Q: What does r2SCAN+D3(BJ) give for AlGa2AsO7 (Cm) (on the lattice of AlGa2PO7)?
A: The calculated lowest direct band-gap energy E_dir is 4.239 eV.

Q: What does HSE06 give for rhombohedral CaZn₃SeTe₃ (R3m) (biaxial ε∥ = +0.8%, (0001) plane)?
A: The calculated lowest direct band-gap energy E_dir is 2.210 eV.

Experiment gives PbS0.5Se0.5 (alloy, Fm-3m) at ambient pressure a band gap of 0.33 eV (300 K).
Task: estimate the LDA result for tetragonal Pb₂SSe (I4₁/amd) (at 1 gigapascals) (remark: doubtful: the gap is so narrow that the bands may be crossed or inverted).
Answer: calculated lowest direct band-gap energy E_dir 0.126 eV

Q: What does LAK give for tetragonal GeSi₅ (I4̄m2) (uniaxially strained by -3% along [110], zero transverse strain)?
A: The calculated lowest direct band-gap energy E_dir is 1.045 eV.

Q: What does HSE06 give for rhombohedral KHSe (R3m)?
A: The calculated lowest direct band-gap energy E_dir is 3.704 eV, the directionally averaged hole effective mass (harmonic mean) is 0.923 m_e, the Voigt–Reuss–Hill shear modulus is 5.01 GPa, the polycrystalline Young's modulus (Hill) is 13.30 GPa, the elastic modulus C11 is 22.29 GPa and the elastic modulus C12 is 13.33 GPa.

When unstrained In2O3 (cubic, Ia-3) is measured, the band gap is 2.8 eV.
Task: estimate the HSE06 result for In2O3 (Pbcn) (+1.5% biaxial strain in the (010) plane).
Answer: calculated lowest direct band-gap energy E_dir 2.442 eV, E_strained − E_unstrained 5.078 meV atom⁻¹ and avg. in-plane stress (+ = tension) 4.332 GPa

Q: What does PBE0 give for monoclinic SiN₃Cl (P2₁/m)?
A: The calculated lowest direct band-gap energy E_dir is 3.851 eV.

Task: estimate the TASK result for orthorhombic CsSnH (Ama2) (+0.75% [010]/[100] shear strain).
Answer: calculated lowest direct band-gap energy E_dir 1.512 eV

Q: What does r²SCAN give for monoclinic SnGeSe₄ (C2) ([100] axis strained uniaxially by -2%)?
A: The calculated lowest direct band-gap energy E_dir is 1.828 eV.

Task: estimate the sX-LDA result for TiSiC2 (R3m) (-0.5% uniaxial strain along [0001]).
Answer: calculated lowest direct band-gap energy E_dir 1.964 eV

Q: What does DD-RSH-CAM give for trigonal BaInSnH (P3m1)?
A: The calculated lowest direct band-gap energy E_dir is 0.644 eV.

Q: What does DD-RSH-CAM give for monoclinic Zn₂ZrO₄ (C2/m)?
A: The calculated lowest direct band-gap energy E_dir is 6.056 eV.